Calculated properties

With GW (G0W0@PBEsol), we obtain for NiSi3P4 in I-42m (at a pressure of 2 GPa) a theoretical energy gap of 0.51 eV. In experiments on unstrained C (Fd-3m), the volume is 5.67 Å³/atom (323 K, diffraction). Calculations on carbon in Fd-3m (+3% axial strain in the [001] direction) with r²SCAN yield a V/N of 5.8 Å^3/atom. With PBE+D3(BJ), we obtain for SnPtS4 in P2/m (+2% isotropic strain within the (100) plane) a lattice constant a of 5.136 Å, a lattice parameter b of 3.701 Å, a lattice parameter c of 6.376 Å, a ρ_calc of 6.058 g/cm^3, a ⟨d_NN⟩ of 2.442 Å and a shortest bond length from Sn to its first coordination sphere of 2.578 Å. In experiments on unstrained SiO2 (amorphous, fused silica), the band gap is 9.0 eV (298 K). Calculations on silica in Pna2_1 (+3.6% axial strain in the [001] direction) with mBJ yield a theoretical energy gap of 8.64 eV. With PBEsol, we obtain for Zn3PSb in Pmm2 (-1.2% biaxial strain in the (001) plane) a V/N of 20.3 Å^3/atom. With GW (G0W0@PBEsol), we obtain for BiScO3 in R3c a theoretical energy gap of 4.01 eV. In the lab, Sr2GaSbO6 (Fm-3m) shows a = 7.892 Å (cubic). In the lab, Sr2GaSbO6 (tetragonal, I4/m) shows a density of 6.22 g/cm³. Calculations on Sr2GaSbO6 in Fm-3m with PBEsol yield a ρ_calc of 6.273 g/cm^3, a ⟨d_NN⟩ of 2.131 Å, a lattice constant a of 7.883 Å and a minimum distance from Ga to any other atom of 1.966 Å. With PBE, we obtain for In5GaAlN7 in R3m a G_H of 59.20 GPa, a VRH Young's modulus of 154.7 GPa, a C11 of 224.1 GPa, a C12 of 90.25 GPa, a C13 of 75.75 GPa and a C33 of 272.8 GPa. With PBEsol, we obtain for ordered Ta0.5Nb0.5C in R-3m (+3.6% isotropic strain within the (0001) plane) an electronic DOS in a window of about ±0.2 eV centered on the Fermi energy of 0.354 states/eV per atom, a Fermi velocity averaged over the Fermi surface of 7.261 10⁵ m/s, a strain energy per atom of 51.25 meV atom⁻¹ and a mean in-plane stress σ_∥ (positive = tensile) of 19.82 GPa. Calculations on C7Si5 in P3m1 with SCAN yield an electronic DOS in a window of about ±0.4 eV centered on the Fermi energy of 0.169 states/eV per atom. With rigid-ion Morse (force field), we obtain for MgZn2O3 in Cmc2_1 (-1% axial strain in the [010] direction) a V/N of 11.8 Å^3/atom. Calculations on NaInGeS4 in P63 (at 8 GPa) with PBE yield a theoretical minimum direct band gap of 1.453 eV. Calculations on InAlO3 in R-3c with PBE yield a heat of formation of -2.18 eV atom⁻¹. With LDA, we obtain for W8CoPtSi2 in P422 an electronic DOS in a window of about ±0.4 eV centered on the Fermi energy of 0.532 states/eV per atom. Calculations on SnSi2O6 in C2 (+3% axial strain in the [100] direction) with PBEsol yield a maximum first-shell bond length around oxygen of 1.637 Å and an avg. transverse strain ε_T of -0.788 %. Calculations on NiPt in R-3m with PBEsol yield a ρ_calc of 16.20 g/cm^3, a ⟨d_NN⟩ of 2.602 Å, a lattice constant a of 2.679 Å, a lattice parameter c of 12.55 Å and a mean distance between the platinum site and the 12 closest atoms of 2.640 Å.